DFT results

DFT-PBEsol gives nickel on the copper site (Ni_Cu) in CuAs₃O₈ (C2/m) (on 1 of 4 sublattice sites) an a-axis lattice constant of 8.082 angstrom, a b-axis lattice constant of 5.427 angstrom, a lattice constant c of 6.531 angstrom, a doped-site bond distance d_avg, averaged over the 2 nearest neighbours of 1.946 angstrom and a per-atom volume change ΔV/V0 of -8.952 %.
DFT-r2SCAN gives MnAgLi₂Cl₆ (P1) an a-axis lattice constant of 6.271 angstrom, a b-axis lattice constant of 6.352 angstrom and a lattice constant c of 6.808 angstrom.
DFT-r2SCAN predicts that In₂CuTe₄ (P4̄2m) has an a-axis lattice constant of 6.074 angstrom, a lattice constant c of 6.302 angstrom, a crystal density of 5.740 g/cm3, a mean nearest-neighbour distance of 2.651 angstrom and a mean In–neighbor distance (4 nearest neighbors) of 2.804 angstrom.
DFT-r2SCAN gives oxygen on the nitrogen site (O_N) (next to 2 Nb and 4 Ti) in Nb₂Ti₃C₂N₃ (I4/mmm) (on 1 of 15 sublattice sites) an a-axis lattice constant of 3.077 angstrom, a lattice constant c of 21.77 angstrom, a doped-site bond distance d_avg, averaged over the 6 nearest neighbours of 2.329 angstrom and a per-atom volume change ΔV/V0 of 0.412 %.
DFT-r2SCAN gives Cl substituting for Te in KAuTe (P63/mmc) (1 in 8) an a-axis lattice constant of 4.787 angstrom, a lattice constant c of 9.516 angstrom, a doped-site bond distance d_avg, averaged over the 3 nearest neighbours of 3.202 angstrom and a per-atom volume change ΔV/V0 of 0.228 %.
DFT-r2SCAN gives MoSc₂CaO₆ (R3) an a-axis lattice constant of 5.415 angstrom and a lattice constant c of 14.42 angstrom.
r²SCAN+D3(BJ) predicts that tantalum on the niobium site (Ta_Nb) in ReNbS₄ (P1̄) (on 1 of 6 sublattice sites) (remark: doubtful: the cells may differ in a second way, such as a distortion that only some of them made, so their differences needn't come from the stated change) has an a-axis lattice constant of 6.386 angstrom, a b-axis lattice constant of 6.582 angstrom, a lattice constant c of 6.586 angstrom and a per-atom volume change ΔV/V0 of 0.177 %.
DFT-r2SCAN gives BaAg2HfSe4 (I222) an a-axis lattice constant of 6.881 angstrom, a b-axis lattice constant of 7.682 angstrom, a lattice constant c of 8.601 angstrom, a crystal density of 6.191 g/cm3, a mean nearest-neighbour distance of 2.644 angstrom and a minimum distance between any two atoms of 2.518 angstrom.
DFT-PBEsol predicts that Mn substituting for V (next to 3 C and 3 N) in Zr4V2C3N3 (P3m1) (1 in 6) has an a-axis lattice constant of 3.188 angstrom, a lattice constant c of 15.14 angstrom, a doped-site bond distance d_avg, averaged over the 6 nearest neighbours of 2.211 angstrom and a per-atom volume change ΔV/V0 of 0.197 %.
DFT-r2SCAN predicts that TaScO₄ (P2₁/c) has an a-axis lattice constant of 5.718 angstrom, a b-axis lattice constant of 4.785 angstrom and a lattice constant c of 5.687 angstrom.
DFT-r2SCAN gives tin on the gallium site (Sn_Ga) in Ga₄InP₅ (I4̄) (on 1 of 12 sublattice sites) an a-axis lattice constant of 8.820 angstrom, a lattice constant c of 5.588 angstrom, a doped-site bond distance d_avg, averaged over the 4 nearest neighbours of 2.556 angstrom and a per-atom volume change ΔV/V0 of 2.295 %.
DFT-r2SCAN gives silicon on the nickel site (Si_Ni) in hexagonal InNi₃ (on 1 of 18 sublattice sites) an a-axis lattice constant of 5.348 angstrom, a lattice constant c of 4.141 angstrom and a per-atom volume change ΔV/V0 of 1.283 %.
DFT-r2SCAN gives zinc on the aluminum site (Zn_Al) (next to 6 Al, 1 Cu, 1 Pt and 4 W) in Al₁₀CuPtW₄ (Fmmm) (on 1 of 20 sublattice sites) an a-axis lattice constant of 7.577 angstrom, a b-axis lattice constant of 7.558 angstrom, a lattice constant c of 16.50 angstrom, a doped-site bond distance d_avg, averaged over the 12 nearest neighbours of 2.748 angstrom and a per-atom volume change ΔV/V0 of -0.219 %.
DFT-r2SCAN gives strontium on the rubidium site (Sr_Rb) in IrK₂RbH₆ (Fm3̄m) (on 1 of 4 sublattice sites) an a-axis lattice constant of 8.471 angstrom, a doped-site bond distance d_avg, averaged over the 6 nearest neighbours of 2.524 angstrom and a per-atom volume change ΔV/V0 of -0.982 %.
Experimentally, K3TeH (Pm-3m) has a = 5.359 Å (powder X-ray diffraction). DFT-r2SCAN gives K₃TeH (Pm3̄m) an a-axis lattice constant of 5.338 angstrom.
DFT-r2SCAN predicts that Sc4AgCu2Ga (R-3m) has an a-axis lattice constant of 4.680 angstrom and a lattice constant c of 23.01 angstrom.
DFT-r2SCAN gives Al₃Cu₂Pt₃ (P4mm) an a-axis lattice constant of 3.953 angstrom, a lattice constant c of 7.308 angstrom, a crystal density of 11.54 g/cm3, a mean nearest-neighbour distance of 2.528 angstrom and a mean Cu–neighbor distance (12 nearest neighbors) of 2.735 angstrom.
DFT-r2SCAN predicts that iodine on the sulfur site (I_S) in Hg₅S₂Te₃ (I4̄m2) (on 1 of 10 sublattice sites) has an a-axis lattice constant of 4.519 angstrom, a lattice constant c of 31.55 angstrom, a doped-site bond distance d_avg, averaged over the 4 nearest neighbours of 3.215 angstrom and a per-atom volume change ΔV/V0 of 2.223 %.
DFT-r2SCAN predicts that rubidium on the barium site (Rb_Ba) in SrBaSi (Pnma) (on 1 of 8 sublattice sites) has an a-axis lattice constant of 8.665 angstrom, a b-axis lattice constant of 5.208 angstrom, a lattice constant c of 9.664 angstrom, an avg. dopant–NN distance of 3.589 angstrom and a per-atom volume change ΔV/V0 of 0.497 %.
DFT-HSE06 predicts that iron on the silicon site (Fe_Si) in Si₂CN₄ (Pc) (on 1 of 8 sublattice sites) has an a-axis lattice constant of 7.227 angstrom, a b-axis lattice constant of 5.557 angstrom, a lattice constant c of 4.931 angstrom, a doped-site bond distance d_avg, averaged over the 4 nearest neighbours of 1.904 angstrom and a per-atom volume change ΔV/V0 of 2.297 %.
DFT-r2SCAN gives Ta substituting for Co in Mn2CoGe (F-43m) (1 in 8) an a-axis lattice constant of 5.951 angstrom, a doped-site bond distance d_avg, averaged over the 8 nearest neighbours of 2.704 angstrom and a per-atom volume change ΔV/V0 of 0.188 %.
Experimentally, TlI3 (Pnma) has a = 10.599, b = 6.419, c = 9.436 Å (diffraction cell quoted from ICSD 61349, on the paper's own axes). DFT-HSE06 predicts that TlI₃ (Pnma) has an a-axis lattice constant of 10.63 angstrom, a b-axis lattice constant of 6.574 angstrom, a lattice constant c of 9.914 angstrom, a crystal density of 5.609 g/cm3, a mean nearest-neighbour distance of 3.079 angstrom and a minimum distance between any two atoms of 2.825 angstrom.
DFT-r2SCAN predicts that BaAuZn2Ge (I4mm) has an a-axis lattice constant of 4.444 angstrom and a lattice constant c of 11.14 angstrom.
DFT-r2SCAN predicts that In5AlAs6 (Pm) has an a-axis lattice constant of 7.392 angstrom, a b-axis lattice constant of 4.266 angstrom and a lattice constant c of 10.45 angstrom.
DFT-r2SCAN predicts that sulfur on the oxygen site (S_O) (site 4 of 8) in Zn₃Cd₂Mg₃O₈ (Cm) (on 1 of 16 sublattice sites) has an a-axis lattice constant of 22.58 angstrom, a b-axis lattice constant of 3.365 angstrom, a lattice constant c of 5.832 angstrom, a doped-site bond distance d_avg, averaged over the 4 nearest neighbours of 2.273 angstrom and a per-atom volume change ΔV/V0 of 4.105 %.
DFT-r2SCAN predicts that tantalum on the scandium site (Ta_Sc) in NiTiSc (Pnma) (on 1 of 8 sublattice sites) has an a-axis lattice constant of 6.213 angstrom, a b-axis lattice constant of 4.311 angstrom, a lattice constant c of 7.377 angstrom, an avg. dopant–NN distance of 2.453 angstrom and a per-atom volume change ΔV/V0 of -1.575 %.
DFT-r2SCAN predicts that RuNi3GeSi3 (R3) has an a-axis lattice constant of 6.391 angstrom, a lattice constant c of 8.062 angstrom, a crystal density of 7.583 g/cm3, a mean nearest-neighbour distance of 2.378 angstrom and a mean Ru–neighbor distance (13 nearest neighbors) of 2.634 angstrom.
DFT-r2SCAN gives gallium on the tin site (Ga_Sn) in SnGe₃O₈ (P2/m) (on 1 of 4 sublattice sites) an a-axis lattice constant of 4.479 angstrom, a b-axis lattice constant of 2.938 angstrom, a lattice constant c of 9.006 angstrom, a doped-site bond distance d_avg, averaged over the 6 nearest neighbours of 1.967 angstrom and a per-atom volume change ΔV/V0 of -0.986 %.
DFT-r2SCAN predicts that Ge₆SiC (R3m) has an a-axis lattice constant of 3.821 angstrom and a lattice constant c of 37.41 angstrom.
r²SCAN+D3(BJ) gives tellurium on the selenium site (Te_Se) (site 3 of 4) in GaIn₃Se₄ (R3m) (on 1 of 16 sublattice sites) an a-axis lattice constant of 3.973 angstrom, a lattice constant c of 50.37 angstrom, a doped-site bond distance d_avg, averaged over the 3 nearest neighbours of 2.672 angstrom and a per-atom volume change ΔV/V0 of 1.482 %.
DFT-r2SCAN gives platinum on the tungsten site (Pt_W) in alpha-WO₃ (P4/nmm) (on 1 of 8 sublattice sites) an a-axis lattice constant of 5.339 angstrom, a lattice constant c of 3.910 angstrom, a doped-site bond distance d_avg, averaged over the 6 nearest neighbours of 1.914 angstrom and a per-atom volume change ΔV/V0 of -0.563 %.
DFT-PBEsol gives ruthenium on the manganese site (Ru_Mn) in Ga₄Mn (R3̄m) (on 1 of 6 sublattice sites) an a-axis lattice constant of 7.842 angstrom, a lattice constant c of 4.803 angstrom, a doped-site bond distance d_avg, averaged over the 8 nearest neighbours of 2.455 angstrom and a per-atom volume change ΔV/V0 of 1.559 %.